{"compound": "LaIn3", "space_group": "#221", "method": "SevenNet-0 (machine-learned potential)", "average volume per atom [A^3/atom]": 27.6}
{"compound": "ordered CdSe0.5Te0.125S0.375", "space_group": "#160", "method": "PBE", "average volume per atom [A^3/atom]": 29.1}
{"compound": "HfTaC2", "space_group": "P4/mmm", "method": "LDA", "average volume per atom [A^3/atom]": 11.3}
{"compound": "ordered K0.5Rb0.5YCdAs2", "space_group": "#8", "method": "PBEsol", "average volume per atom [A^3/atom]": 26.4}
{"compound": "Cr3Ga", "space_group": "#223", "method": "PET-OMat-S (machine-learned potential)", "average volume per atom [A^3/atom]": 12.1, "experimental value": "volume 12.58 Å³/atom (diffraction)"}
{"compound": "InScO3", "space_group": "C2/m", "method": "MACE-MPA-0+D3(BJ) (machine-learned potential)", "average volume per atom [A^3/atom]": 12.8}
{"compound": "3R-WS2", "space_group": "R3m", "method": "PBE+D3(BJ)", "average volume per atom [A^3/atom]": 17.4, "experimental value": "volume 17.74 Å³/atom (diffraction)"}
{"compound": "In4As3N", "space_group": "#215", "method": "SevenNet-l3i5 (machine-learned potential)", "average volume per atom [A^3/atom]": 25.1}
{"compound": "TiGeO4", "space_group": "#65", "method": "LDA", "average volume per atom [A^3/atom]": 9.7}
{"compound": "Lu3Pt3In2Sn", "space_group": "#38", "method": "PET-OMAD-S (machine-learned potential)", "average volume per atom [A^3/atom]": 20.3}
{"compound": "TaCu", "space_group": "#166", "method": "PBE", "average volume per atom [A^3/atom]": 15.7}
{"compound": "TlPbBr3", "space_group": "Pnma", "method": "PBE", "average volume per atom [A^3/atom]": 36.2}
{"compound": "ZnAl2Se4", "space_group": "#5", "method": "PET-OMAD-S (machine-learned potential)", "average volume per atom [A^3/atom]": 23.5, "experimental value": "ZnAl2Se4 (I-4): volume 23.58 Å³/atom (diffraction)"}
{"compound": "Na3OBr antiperovskite", "method": "PBEsol", "average volume per atom [A^3/atom]": 18.8}
{"compound": "CaMgGe4O10", "space_group": "P1", "method": "PBE", "average volume per atom [A^3/atom]": 11.5}
{"compound": "Mg5ZnO6", "space_group": "#157", "method": "MACE-MPA-0+D3(BJ) (machine-learned potential)", "average volume per atom [A^3/atom]": 11.9}
{"compound": "ZnSnO3", "space_group": "#12", "method": "PBE", "average volume per atom [A^3/atom]": 14.2}
{"compound": "ZrHf2Nb2N5", "space_group": "Imm2", "method": "PBE", "average volume per atom [A^3/atom]": 11.5}
{"compound": "fcc Pd", "method": "PBEsol", "average volume per atom [A^3/atom]": 14.5, "experimental value": "volume 14.71 Å³/atom (diffraction)"}
{"compound": "Mg5Cd", "space_group": "#12", "method": "PET-OMAD-S (machine-learned potential)", "average volume per atom [A^3/atom]": 21.6}
{"compound": "Cd3HgZn2Te6", "space_group": "#1", "method": "PBEsol", "average volume per atom [A^3/atom]": 31.9}
{"compound": "NbW", "space_group": "#65", "method": "MACE-MPA-0 (machine-learned potential)", "average volume per atom [A^3/atom]": 17.0}
{"compound": "TaNbC2", "space_group": "P-6m2", "method": "PET-OMat-S (machine-learned potential)", "average volume per atom [A^3/atom]": 11.3}
{"compound": "Na8HfO6", "space_group": "#148", "method": "PBE", "average volume per atom [A^3/atom]": 13.3}
{"compound": "TiTaSi2", "space_group": "#71", "method": "PBE", "average volume per atom [A^3/atom]": 15.3}
{"compound": "NiSnO2Cl2", "space_group": "#25", "method": "LDA", "average volume per atom [A^3/atom]": 16.0}
{"compound": "clausthalite (PbSe)", "method": "LDA", "average volume per atom [A^3/atom]": 27.0, "experimental value": "volume 28.71 Å³/atom (diffraction)"}
{"compound": "K5AuAsP", "space_group": "P63mc", "method": "PBEsol", "average volume per atom [A^3/atom]": 32.5}
{"compound": "PtNiSi2", "space_group": "Pmn21", "method": "SevenNet-l3i5 (machine-learned potential)", "average volume per atom [A^3/atom]": 13.8}
{"compound": "ordered GeSe0.5S1.5", "space_group": "#1", "method": "PBEsol", "average volume per atom [A^3/atom]": 26.5}
{"compound": "rock-salt ScS", "space_group": "#225", "method": "r2SCAN", "average volume per atom [A^3/atom]": 17.8, "experimental value": "volume 17.23 Å³/atom (diffraction)"}
{"compound": "ordered Ta0.5Nb0.5P", "space_group": "#7", "method": "PBEsol", "average volume per atom [A^3/atom]": 15.5}